Calculated properties

When MoRh$_{2}$Ga (space group I4/mmm, no. 139) is calculated with MACE-MPA-0 (machine-learned potential), the volume is 14.4 Å³/atom. When BiInTe$_{3}$ (space group R3m, no. 160) is calculated with DFT (LDA), the volume is 31.5 Å³/atom. When C26H26F2N2S3 (space group P-1) is calculated with rVV10, the volume is 10.4 Å³/atom. We ran DFT-PBEsol on In$_{3}$AsSb$_{2}$ (space group P$\bar{3}$m1, no. 164) (P3m1 order with 33% unlike pairs) (remark: doubtful: a label or description may not fit the structure that was computed) and found that its volume is 25.8 Å³/atom. Measurements on unstrained C24H56BiI9N4 (P-1) find a volume of 12.49 Å³/atom (290 K, diffraction). We ran DFT-HSE06 on C$_{24}$H$_{56}$BiI$_{9}$N$_{4}$ (space group P$\bar{1}$, no. 2) (+3% uniaxial strain along [010]) (remark: doubtful: the cell may not be fully relaxed) and found that its volume is 14.3 Å³/atom. We ran DFT-r2SCAN on Ag3VTe4 (space group P-43m) and found that its volume is 32.9 Å³/atom. We ran r2SCAN+D3(BJ) on GaAlSe$_{3}$ (space group Cmc2$_{1}$, no. 36) and found that its volume is 23.2 Å³/atom. We ran PET-OMat-S (machine-learned potential) on Co2Pd2Cu3 (space group Imm2) and found that its volume is 12.7 Å³/atom.